Computed values

Cs2PbSnBr6 (cesium lead tin bromide) in Fm-3m, cubic
functional: LDA
calculated E_g: 0.9 eV

PbMnO2 (lead manganese oxide) in R-3m, rhombohedral
functional: PBE
calculated E_g: 0.0 eV

As1 Be1 Mg2 P1 in P3m1, trigonal
functional: PBE
calculated E_g: 1.1 eV

C1 Hf3 Mo3 N5 in P2/m, monoclinic, in the unit cell of Hf3Zr3CN5
functional: PBEsol
calculated E_g: 0.0 eV

Pd4Pt2Si3 in Amm2, on the lattice of Pd4Ni2Si3
functional: r2SCAN+rVV10
calculated E_g: 0.0 eV

CuAu-I-type GaSb0.5As0.5
functional: r2SCAN+D3(BJ)-ATM
remark: doubtful: so small a gap may close between the k-points
calculated E_g: 0.0 eV
measured: GaSb0.5As0.5 (alloy, F-43m): band gap = 0.81 eV

In2GaAlO6 (indium gallium aluminum oxide) in P-6m2, hexagonal
functional: LAK
calculated E_g: 2.8 eV

Ge5 Sn1 in R32, rhombohedral
functional: PW91
calculated E_g: 0.0 eV

Mn2PtPd5 in P4/mmm
functional: AM05
calculated E_g: 0.0 eV

ordered Ga0.25Al0.75N in P3m1, trigonal, +1.6% uniaxial deformation along [0001], cell otherwise fixed
functional: PBE0
calculated E_g: 5.4 eV
measured: Ga0.25Al0.75N (alloy, P63mc): band gap = 5.2 eV (film, doped, 295 K, photoluminescence)

NbMo3 in Cmmm, +1% uniaxial strain along [010]
functional: optB88-vdW
calculated E_g: 0.0 eV

ordered HgSe0.8Te0.2 in I-4m2, tetragonal, -3% axial strain in the [001] direction
functional: r²SCAN
calculated E_g: 0.0 eV

Ge3 Si2 Sn1 in Imm2, orthorhombic, +1% axial strain in the [001] direction
functional: GW (G₀W₀@PBE)
calculated E_g: 0.7 eV

InBN2 in R3, on the lattice of ScBN2
functional: PBE
calculated E_g: 0.0 eV

CoAl2 in Cmcm
functional: LDA
calculated E_g: 0.0 eV

CdZn5S6 (cadmium zinc sulfide) in P3m1, trigonal, P = 1.5 GPa
functional: HSE06@PBE
calculated E_g: 2.7 eV